the study of doping limits (r2SCAN, against HSE06's band edges) predicts that rhombohedral PrAlO3 has a depth of the n-type pinning level below the bottom of the conduction band of 0.15 eV and a lowest Fermi level attainable by p-type doping, referenced to the VBM of 0.90 eV.
r²SCAN predicts that CoPt15Se16 (Fmmm, no. 69) has a modulus of elasticity in shear of 25 GPa and a Young's modulus of 70 GPa.
r²SCAN predicts that La2PdCu5 (Cmcm) has a volume of 18.4 Å^3/atom.
r²SCAN predicts that NbCu4Sn (F-43m, no. 216) (spin-restricted) has a formation enthalpy of 0.16 eV atom⁻¹.
band alignment in G0W0 (on r2SCAN's bands) predicts that a (0001) slab of HgAs2 (P-3m1, no. 164) has a quasiparticle ionisation energy (IE) from G_0W_0 of 5.46 eV and a G0W0 electron affinity of the most stable surface of 4.48 eV.
EOM-CCSD gives CaMgS2 (R-3m, no. 166) a F-centre mean absorption energy ⟨E_abs⟩ (EOM-CCSD) of 3.35 eV, a position of the lowest-energy component of the F-center band from equation-of-motion CCSD of 3.33 eV and a F-center band splitting (EOM-CCSD) of 0.04 eV.
r2SCAN+rVV10 gives a (0001) slab of Bi4SnTe7 (P-3m1, no. 164) an E_surf of 0.16 J m-2.
r²SCAN predicts that a (001) slab of Hf2Bi (C2/m, no. 12) has an adsorption energy of the undissociated NH3 molecule with the r²SCAN meta-GGA of -1.11 eV.
GGA-PBEsol gives a (11-20) slab of Y2In (P6_3/mmc, no. 194) a work function of 3.47 eV.
r²SCAN predicts that Ag2ZnSiSeS3 (Cm, no. 8) has a modulus of elasticity in shear of 21 GPa and a Young's modulus of 56 GPa.
HSE predicts that Rb7O3F (Cmcm, no. 63) has a computed band gap of 2.34 eV.
r²SCAN predicts that Y5UN6 (C2/m, no. 12) has a modulus of elasticity in shear of 120 GPa and a Young's modulus of 292 GPa.
r²SCAN predicts that LiNi6Ga6 (Immm, no. 71) has a computed band gap of 0.00 eV.
r2SCAN+rVV10 gives ZnInAlS4 (P2_1/m, no. 11) a magnetization M of 0.00 μ_B/atom.
r²SCAN gives the (110) surface of Pd2B (Pnnm) a work function of 4.34 eV.
r²SCAN gives ZrAl4C4 (P-3m1) a formation energy E_f of the most favorable swap defect between two different elements of 3.08 eV.
HSE predicts that CuInTe2 (I-42d, no. 122) has a computed band gap of 0.98 eV. Experimentally, it has a band gap of 0.95 eV.
r2SCAN+rVV10 predicts that a (0001) slab of In2S (R-3m, no. 166) has an E_surf of 0.36 J m-2.
r²SCAN predicts that TiTaMo (Cm, no. 8) (spin-restricted) has a volume of 16.7 Å^3/atom.
r2SCAN+rVV10 gives Cs2GeO2 (P-1) a magnetization M of 0.00 μ_B/atom.
r2SCAN+U predicts that TiNb3O6 (R-3) has a modulus of elasticity in shear of 79 GPa and a Young's modulus of 204 GPa.
r²SCAN predicts that Ba9Sn3O2 (P-3m1, no. 164) has a B_0 of 29 GPa.
HSE gives MgSb2O6 (P-31m, no. 162) a computed band gap of 4.23 eV. Measurements on MgSb2O6 (P42/mnm) find an optical gap of 4.3 eV (powder, optical).
r²SCAN predicts that Hf2ZrGaN (Cmcm, no. 63) has a formation enthalpy of -1.15 eV atom⁻¹.
HSE06 with spin-orbit coupling where it matters, over all directions predicts that Sr4In6O13 (Iba2) has a conduction-band effective mass of 0.35 m_e.
r2SCAN+rVV10 gives a (10-10) slab of GaHf3N2 (P6_3/mmc, no. 194) a work function of 3.39 eV.
r²SCAN predicts that Lu2Ir3Al (P6_3/mmc, no. 194) has a formation enthalpy of -1.04 eV atom⁻¹.
r2SCAN+U predicts that ilmenite-type MnSnO3 has a modulus of elasticity in shear of 57 GPa and a Young's modulus of 152 GPa.
LDA gives the (210) surface of NdPt3 (Pm-3m) an E_surf of 1.83 J m-2.
DD-r2SCANH with spin-orbit coupling gives Ag2HgGeS4 (I-42m, no. 121) a computed band gap of 1.28 eV.
r2SCAN, against HSE06's band edges gives a Co interstitial in InTa7O19 (P-6c2, no. 188) a depth of the deepest CTL from the closest band edge of 1.71 eV.
RPBE predicts that a (20-21) slab of kagome CoSn (spin-restricted) has a work function of 4.38 eV.